Calculated properties

[vdW-DF-cx] Li2SO4·H2O [P2_1]: unit-cell edge length a = 5.519 Å, cell parameter along the b axis = 4.847 Å, cell length c = 8.216 Å, interaxial angle β = 106.94 deg; vs observed: a = 5.448, b = 4.834, c = 8.141 Å (single crystal, 90 K, single-crystal X-ray diffraction, on the paper's own axes)